Simulation summary

According to r2SCAN, SrCdO2 in R-3m (remark: doubtful) has a directionally averaged hole effective mass (harmonic mean) of 1.026 m_0.
According to HSE06, cobalt monoboride in Cmcm, #63 ([010]–[100] shear strain: +2.25%) has a lowest zone-center optical phonon frequency (negative if imaginary) of 162.3 cm⁻¹.
At the SevenNet-l3i5 (machine-learned potential) level, rhombohedral Al4C3 in R-3m shows a mean atomic volume of 11.7 Å3/atom. Experiment gives Al4C3 (R-3m) a volume of 11.42 Å³/atom (diffraction).
According to r2SCAN, Hf2InGa in Amm2 has an enthalpy of formation of -0.33 eV per atom.
According to HSE06, AgCuAl4 in P4/mmm, #123 has a D(E) averaged from about 0.2 eV below to about 0.2 eV above E_F of 0.224 states/eV per atom.
At the r2SCAN level, TaV2N3 in P4/mmm, #123 shows an enthalpy of formation of -0.67 eV per atom.
At the LDA level, Mo2Si in I4/mcm, #140 shows a lowest zone-center optical phonon frequency (negative if imaginary) of 148.3 cm⁻¹.
At the SG4 level, NaAg3Cl2I2 in C2, #5 shows a directionally averaged hole effective mass (harmonic mean) of 0.787 m_0.